Computed values

[DFT (PBEsol)] ZrSiO4 (No. 141), (110) plane strained biaxially by +1%: energy relative to the unstrained structure = 2.110 meV per atom, average in-plane normal stress (+ tensile, − compressive) = 3.129 GPa
[hybrid DFT (HSE06)] Al2ZrN (No. 65): calculated band gap E_g = 0.00 eV
[DFT (r2SCAN)] PdPt2IrSi4 (No. 6), (010) plane strained biaxially by +2%: longest Pt–neighbour distance in the first coordination sphere = 2.986 Å, strain perpendicular to the (010) plane = -2.466 %
[GFN1-xTB (tight binding)] W3NbS7Te (No. 156): V/N = 17.1 A^3/atom
[hybrid DFT (HSE06)] Ag8TaZr (No. 12): V/N = 17.9 A^3/atom
[hybrid DFT (HSE06)] HgCuAgGeTe4 (No. 82), uniaxial [110] strain of +0.8%: calculated minimum direct energy gap = 0.195 eV
[DFT (PBEsol)] CoCuP2O7 (No. 5), at 8 gigapascals: V/N = 10.1 A^3/atom; vs measured: CoCuP2O7 (P1) at ambient pressure: volume = 10.79 Å³/atom (293 K, diffraction)
[HSEsol] AlB2-type ZrB2: V/N = 10.0 A^3/atom; vs measured: volume = 10.18 Å³/atom (diffraction)